Simulation summary

tetragonal ZrIrPtZn intermetallic (#119)
functional: r²SCAN
DOS within ~0.2 eV of EF: 0.292 states/eV per atom
average Fermi velocity: 7.796 10⁵ m/s
ħω_p (directional average): 5.509 eV
unscreened plasma energy in the basal plane: 3.426 eV
free-carrier plasma energy in the c direction: 8.219 eV
product of resistivity and electron mean free path, averaged over directions: 13.20 10⁻¹⁶ Ω m²

Si5CGe4 (I-4m2)
functional: GFN1-xTB (tight binding)
mean atomic volume: 20.1 Å3/atom

orthorhombic MoAl₂ intermetallic (#65), with the lattice vectors of TaAl₂
functional: r²SCAN
mean NN distance: 2.677 angstrom
avg. NN distance at the Mo site (12 neighbors): 2.850 angstrom

cubic CrRu₂Zn intermetallic (#225), under 10 GPa
functional: r²SCAN
DOS within ~0.2 eV of EF: 0.538 states/eV per atom
average Fermi velocity: 3.136 10⁵ m/s

rhombohedral V₄W intermetallic (#166)
functional: r²SCAN
DOS within ~0.2 eV of EF: 1.373 states/eV per atom
ħω_p (directional average): 6.693 eV
unscreened plasma energy in the basal plane: 6.919 eV
free-carrier plasma energy in the c direction: 6.216 eV
product of resistivity and electron mean free path, averaged over directions: 4.883 10⁻¹⁶ Ω m²
product of resistivity and electron mean free path in the ab plane: 4.510 10⁻¹⁶ Ω m²

rhombohedral tin(IV) sulfide (SnS₂) (#166), +3% uniaxial deformation along [11̄00]
functional: r2SCAN+D3(BJ)
remark: without LO-TO splitting
highest optical phonon frequency at Γ: 354 cm⁻¹
measured: unstrained SnS2 (P-3m1): highest zone-centre phonon = 339 cm⁻¹ (single crystal, room-temperature far-infrared reflectivity)

TiTa3Nb2C3 (P3m1)
functional: GGA-PBEsol
remark: without LO-TO splitting
highest optical phonon frequency at Γ: 657 cm⁻¹

CdZn7S4Se4 (P3m1)
functional: GGA-PBEsol
remark: without LO-TO splitting
highest optical phonon frequency at Γ: 330 cm⁻¹